Simulation summary

[DFT-PBEsol] Mg2ZnCdO4 in P-4m2, -2% uniaxial strain along [110]: volume = 12.8 Å3/atom
[DFT-PBE] trigonal AlGaInP3 in P3m1: volume = 22.6 Å3/atom
[DFT-PBEsol] rhombohedral Sn3TiS8 in R-3m, +1% uniaxial strain parallel to [11-20]: volume = 22.3 Å3/atom
[WC] Hg2SnSe2Te in P3m1, at 1.5 GPa: volume = 25.2 Å3/atom
[MEAM (force field)] cubic Co7Fe9 in Pm-3m, -2.4% uniaxial strain parallel to [110]: volume = 11.6 Å3/atom
[PET-OMAD-S+D3(BJ) (machine-learned potential)] rhombohedral Bi2ScSbS6 in R3m: volume = 22.5 Å3/atom
[WC] fct PtFe: volume = 13.6 Å3/atom; vs measured: volume = 13.70 Å³/atom (diffraction)
[r2SCAN+rVV10] hexagonal GaBN2 in P-6m2: volume = 11.5 Å3/atom
[PBE+D3(BJ)] hexagonal W2NbTaSe8 in P-6m2, -1% uniaxial strain parallel to [11-20]: volume = 20.4 Å3/atom
[DFT-PBE] orthorhombic AlPtCoTi in Pmmm, (001)-plane biaxial strain: -2.4%: volume = 13.8 Å3/atom
[SevenNet-l3i5 (machine-learned potential)] trigonal NbTaN2 in P321, +0.75% uniaxial strain parallel to [1-100]: volume = 11.7 Å3/atom
[DFT-PBEsol] rhombohedral Ge5Si3C2 in R3m, (0001)-plane biaxial strain: +1.5%: volume = 17.7 Å3/atom
[PET-OMat-S+D3(BJ) (machine-learned potential)] rhombohedral SnZnS3 in R-3: volume = 21.0 Å3/atom
[DFT (LDA)] trigonal ZrHfS2Se2 in P-3m1: volume = 22.2 Å3/atom
[DFT-PBEsol] Mn2IrCoGe2 in P-6m2: volume = 12.8 Å3/atom
[DFT-PBE] GaAl2Sb3 in Imm2: volume = 30.2 Å3/atom
[SevenNet-l3i5 (machine-learned potential)] tetragonal Co2Cu2AsSb in P4mm, +1.5% uniaxial strain parallel to [110]: volume = 14.5 Å3/atom
[CHGNet 0.3.0 (machine-learned potential)] MnTi2SnO6 in R3: volume = 11.9 Å3/atom
[rev-vdW-DF2] orthorhombic MoWSTe3 in Imm2, (010)-plane biaxial strain: -2%: volume = 23.1 Å3/atom
[EAM (force field)] tetragonal NiPt2Co6Fe5 in P4mm, +3% uniaxial strain parallel to [110]: volume = 11.6 Å3/atom
[PET-OMat-S (machine-learned potential)] Ba2TiSnO6 in P4/mmm, +1.5% uniaxial strain along [110]: volume = 14.0 Å3/atom
[PET-OMat-S (machine-learned potential)] monoclinic CuCo in Cm: volume = 11.4 Å3/atom
[DFT (LDA)] rhombohedral HgPbSSe in R3m, at 3 gigapascals: volume = 28.9 Å3/atom
[DFT (LDA)] HfTiN2 in P-6m2: volume = 10.1 Å3/atom
[DFT-PBE] orthorhombic ZrHf4C2N3 in Imm2: volume = 12.2 Å3/atom
[DFT-PBEsol] trigonal AgNiCo2 in P3m1, +0.5% uniaxial strain parallel to [0001]: volume = 12.1 Å3/atom
[MACE-MPA-0 (machine-learned potential)] orthorhombic GaPtMn2 in Pmmm: volume = 14.3 Å3/atom
[DFT-PBEsol] tetragonal Ti3SrBa2O9 in P4/mmm: volume = 12.3 Å3/atom
[PBEsol+U] tetragonal MnKNaF4 in I4mm: volume = 15.5 Å3/atom
[PET-MAD-S 1.6 (machine-learned potential)] orthorhombic Ga3YN4 in Pmmm: volume = 10.8 Å3/atom
[DFT-PBEsol] hexagonal Pt4GeSn in P-6m2: volume = 16.0 Å3/atom
[PET-MAD-S 1.6 (machine-learned potential)] orthorhombic Si2GeSn in Pmm2: volume = 24.1 Å3/atom